DFT results

| Compound | Space group | Method | Remark | Result | measured |
|---|---|---|---|---|---|
| tetragonal BaLiSF | P4/nmm | HSE06 hybrid DFT | - | calculated minimum direct energy gap 4.62 eV | - |
| NdCuO2 | R-3m | HSE06 hybrid DFT | 4f levels left out | calculated minimum direct energy gap 3.89 eV | optical gap = 3.14 eV (powder) |
| hexagonal K2BC3N3 | P-62m | r2SCAN meta-GGA | - | calculated minimum direct energy gap 2.01 eV | - |
| monoclinic nitrosyl bromide | Cm | HSE06+D3 | - | calculated minimum direct energy gap 2.65 eV; ρ_calc 2.94 g/cm3; signed distance to the hull of all other phases (positive above) 242 meV per atom | - |
| monoclinic Au2AgCs3Sb2 | C2/m | HSE06 hybrid DFT | - | calculated minimum direct energy gap 1.78 eV | - |
| orthorhombic rubidium ferrite | Pna2_1 | r2SCAN+U+rVV10 | - | calculated minimum direct energy gap 3.66 eV | - |
| orthorhombic AuTlCl2 | Pnma | HSE06 hybrid DFT | - | calculated minimum direct energy gap 3.63 eV | - |
| trigonal lithium hexafluorosilicate | P-31m | HSE06 hybrid DFT | - | calculated minimum direct energy gap 11.16 eV; ρ_calc 3.13 g/cm3; signed distance to the hull of all other phases (positive above) 40 meV per atom | Li2SiF6 (hexagonal, P321): density = 2.8 g/cm³ |